Simulation summary

Within r2SCANh, the barium copper telluride BaCuTe<sub>2</sub> (space group #129) is found to have a net moment of 0.0 μB per atom. the gadolinium copper oxide GdCuO<sub>2</sub> (space group #166) was studied in r2SCAN+U, where its density equals 6.54 g/cm³ and its energy above competing phases equals 19 meV/atom. the dysprosium tungsten oxide DyWO<sub>4</sub> (space group #13) was studied in HSE06+D3, where its volume equals 12 Å³ per atom. Zn32Ta15VO72 (space group P3) was studied in r²SCAN, where its energy of formation equals -2.3 eV per atom. the scandium zirconium telluride ScZr<sub>4</sub>Te<sub>8</sub> (space group #166) was studied in r2SCAN+rVV10, harmonic, where its lowest optical phonon at Γ (negative if imaginary) by r2SCAN equals 57 cm⁻¹, its highest phonon at Γ without the LO shift by r2SCAN equals 226 cm⁻¹, its lowest phonon among the waves that double the cell (negative if imaginary) by r2SCAN equals -43 cm⁻¹, its most imaginary phonon (negative, or 0 if there is none) by r2SCAN equals -43 cm⁻¹ and its top of the phonon spectrum by r2SCAN equals 227 cm⁻¹. Within r²SCAN, the (110) face of titanium selenide Ti<sub>5</sub>Se<sub>4</sub> (space group #87) (remark: on (110), next to Ti) is found to have a barrier to splitting adsorbed NH3 in r2SCAN of 1.57 eV, a barrier to splitting gaseous NH3 in r2SCAN of 0.58 eV, an energy of NH3's fragments side by side in r2SCAN of -0.46 eV and a transition-state energy for splitting NH3 in r2SCAN of 0.58 eV. BiCuP<sub>2</sub>Te<sub>6</sub> (space group #148) was studied in r2SCAN+rVV10, where its density equals 5.94 g/cm³, its energy above competing phases equals 132 meV/atom and its cohesive energy equals 2.87 eV/atom. niobium tetratelluride (space group #130) was studied in r2SCAN+rVV10, where its volume equals 30 Å³ per atom. In experiments on NbTe4 (P4/mcc), the volume is 28.88 Å³/atom (diffraction). The (0001) face of intermetallic Li<sub>6</sub>Cu<sub>7</sub> (space group #166) was studied in r²SCAN (remark: on (0001), with the saddle 0.64 eV below the gas), where its barrier to splitting gaseous H2O in r2SCAN equals 0.00 eV. Within r²SCAN, the iron cobalt antimonide FeCoSb<sub>4</sub> (space group #10) is found to have a density of 8.19 g/cm³, an energy above competing phases of 94 meV/atom, a cohesive energy of 3.26 eV/atom and a states at Fermi level of 0.20 per eV per atom. MgZrN2 (space group I41/amd) was studied in HSE, where its volume equals 11 Å³ per atom. Sr3FeTiO7 (space group I4mm) was studied in r2SCAN+U, where its density equals 5.21 g/cm³, its energy above competing phases equals 5 meV/atom and its states at Fermi level equals 0.06 per eV per atom. the copper mercury aluminum selenide CuHg<sub>2</sub>AlSe<sub>4</sub> (space group #82) was studied in r²SCAN, where its electronic permittivity by r2SCAN equals 11.41. Within r2SCAN+D4, the (20-1) surface of ZrTa2Se6 (space group C2/m) is found to have a surface energy of 0.1 J/m². the calcium copper fluoride CaCuF<sub>5</sub> (space group #15) was studied in r²SCAN, where its elongation of the equilibrium shape equals 1.13, its flatness of the equilibrium shape equals 1.31, its share of the equilibrium shape on its main form of face equals 54 %, its mean surface energy of the equilibrium shape equals 0.533 J/m², its formation energy of a 5 nm particle equals -2.697 eV per atom and its sphericity of the equilibrium shape equals 0.87. Ca7Sn16TcO32 (space group Cm) was studied in r²SCAN, where its energy of formation equals -2.0 eV per atom.